{"compound": "monoclinic K₄SiCN₄", "space_group": "C2/m", "method": "HSE06", "theoretical band gap Eg [eV]": 2.39}
{"compound": "monoclinic CaFeOS", "space_group": "P2₁", "method": "r2SCAN", "theoretical band gap Eg [eV]": 1.12, "measured": "CaFeOS (polar hexagonal layered, CaZnOS type, P63mc): band gap = 1.43 eV (powder, diffuse reflectance UV-visible spectroscopy)"}
{"compound": "trigonal Ga₆P₂AsSb₃", "space_group": "P3m1", "method": "WC", "theoretical band gap Eg [eV]": 0.00}
{"compound": "monoclinic GaAl₅P₅As", "space_group": "Cm", "method": "HSE06", "theoretical band gap Eg [eV]": 2.16}
{"compound": "tetragonal BaHfPb₂O₆", "space_group": "P4mm", "method": "PBEsol", "theoretical band gap Eg [eV]": 0.55}
{"compound": "tetragonal RbMgAgTe₂", "space_group": "I4̄m2", "system": "on the lattice of CsMgAgTe2", "method": "HSE06", "theoretical band gap Eg [eV]": 2.19}
{"compound": "H", "space_group": "P63/mmc", "system": "at 1 GPa", "method": "r2SCAN", "theoretical band gap Eg [eV]": 8.08, "measured": "H2 (solid, P63/mmc) at ambient pressure: optical gap = 11.1 eV (solid hydrogen, absorption edge, approximate)"}
{"compound": "triclinic HfNbSn₂S₄Se₄", "space_group": "P1̄", "method": "HSE12", "theoretical band gap Eg [eV]": 0.00}
{"compound": "tetragonal CsMgSb", "space_group": "P4/nmm", "method": "LDA (VWN)", "theoretical band gap Eg [eV]": 0.76}
{"compound": "trigonal GaAl₅N₆", "space_group": "P3m1", "method": "M06-2X", "theoretical band gap Eg [eV]": 7.03}
{"compound": "tetragonal In₂AlP₂As", "space_group": "I4̄m2", "method": "SG4", "theoretical band gap Eg [eV]": 0.91}
{"compound": "tetragonal Al₄AsTe₃", "space_group": "I4/mmm", "method": "r2SCAN", "theoretical band gap Eg [eV]": 0.00}